First-principles data

[PET-OMat-S (machine-learned potential)] Mn2Co3Tl in No. 65: V/N = 13.2 Å³ per atom
[GGA-PBEsol] TiAu4 in No. 87, +2.4% biaxial strain parallel to (110), zero out-of-plane strain: min. optical phonon freq. at Γ (imag. as negative) = 61.71 cm⁻¹
[ωB97X] ZnZrF6 in No. 148, uniaxially strained by +0.8% along [0001]: calculated energy band gap = 13.59 eV
[PET-OMat-S (machine-learned potential)] Zr3Bi2 in No. 166 (remark: without LO-TO splitting): ω_max(Γ) = 204 cm⁻¹
[GGA-PBEsol] BaFe2SbAs in No. 107 (remark: without LO-TO splitting): ω_max(Γ) = 310 cm⁻¹
[vdW-DF-cx] ScNaSSe in No. 160 (remark: doubtful): harmonic average of the effective mass of holes over crystal directions = 0.451 m_0
[r²SCAN] Al7P2As3Sb2 in R3m, +3% biaxial strain in the (10-10) plane: V/N = 25.0 Å³ per atom
[HSE] HfTiZnGa in I-4m2: near-Fermi-level density of states (DOS, window half-width ≈ 0.2 eV) = 0.583 states/eV per atom, mean Fermi velocity ⟨vF⟩ = 3.938 10⁵ m/s, shear modulus (VRH average) = 49.19 GPa, polycrystalline Young's modulus (Hill) = 129.4 GPa, elastic stiffness constant C11 = 192.0 GPa, elastic stiffness constant C12 = 70.26 GPa
[HSE] BaRhSnGe2 in No. 107: V/N = 22.8 Å³ per atom
[HSE] Ta2O5 in No. 65, +1.8% shear, axes [100] and [010]: calculated minimum direct band gap = 4.266 eV [expt.: unstrained Ta2O5 (Amm2): band gap = 4.0 eV (powder, diffuse reflectance)]
[HSE] TiTa3C2P2 in No. 156: min. optical phonon freq. at Γ (imag. as negative) = 102.3 cm⁻¹
[r²SCAN] Al5P2As3 in Cm: enthalpy of formation = -0.68 eV atom⁻¹